DFT results

Q: What does r2SCAN give for a (010) slab of monoclinic TaNbO5 in P21/m (9.6 Å film)?
A: The surface energy per unit area is 0.9 J/m².

Task: estimate the r2SCAN result for SrSnS2 in Pmn21.
Answer: E_form -1.4 eV atom⁻¹

Q: What does r2SCAN+rVV10 give for Au5Ag4Al in P4/mmm?
A: The density of states N(E) averaged over approximately EF ± 0.2 eV is 0.256 states/eV per atom.

Q: What does PBEsol give for cubic BeCd3Te4 in P-43m?
A: The isotropic shear modulus μ (Hill approximation) is 17.77 GPa, the Young's modulus E in the Hill approximation is 47.17 GPa, the elastic constant C11 is 60.50 GPa, the elastic constant C12 is 37.92 GPa, the elastic constant C44 is 24.09 GPa and the ν (Hill average) is 0.327.

Task: estimate the r2SCAN+D3(BJ) result for a two-dimensional crystal of rhombohedral Ga2SeS in R3m (2 layers).
Answer: mean distance to the closest neighbouring atom 2.393 Å, vertical height h between the lowest and highest atoms 12.60 Å and average layer-to-layer distance 7.934 Å

Task: estimate the r2SCAN result for a (11-20) slab of rhombohedral CsRbAuCl in R3m (14.4 Å film).
Answer: ionisation energy 4.7 eV

Q: What does PBEsol give for the (11-20) surface of Hg4ZnSe2Te3 in R3m (4.4 Å film)?
A: The ionisation energy is 5.2 eV.

Task: estimate the PBEsol result for Rb2RuCl5Br in I4mm.
Answer: shear sound speed (polycrystalline) 1.397 km s⁻¹ and ΘD (elastic) 154.4 K

Task: estimate the r2SCAN result for Si_Ge (site 1 of 5) in monoclinic Ti4GaGe7 in C2 (1 in 28).
Answer: unit-cell parameter a 5.176 Å, b lattice parameter 5.175 Å, c-axis length 14.47 Å, average distance from the impurity site to the 12 nearest atoms 2.836 Å and change in average atomic volume -0.319 %

Task: estimate the optB88-vdW result for a (110) slab of L21 TiRu2Si (14.7 Å film).
Answer: work function Φ 4.6 eV

Q: What does PBEsol give for Ru_Si in CrB-type ScSi in Cmcm (1 in 14)?
A: The density of states N(E) averaged over approximately EF ± 0.4 eV is 0.596 states/eV per atom.

Task: estimate the mTASK result for orthorhombic CdMg3Te4 in Pmm2.
Answer: calculated band gap Eg 3.7 eV
As measured, CdMg3Te4 (alloy, F-43m) has a band gap of 2.8 eV (film).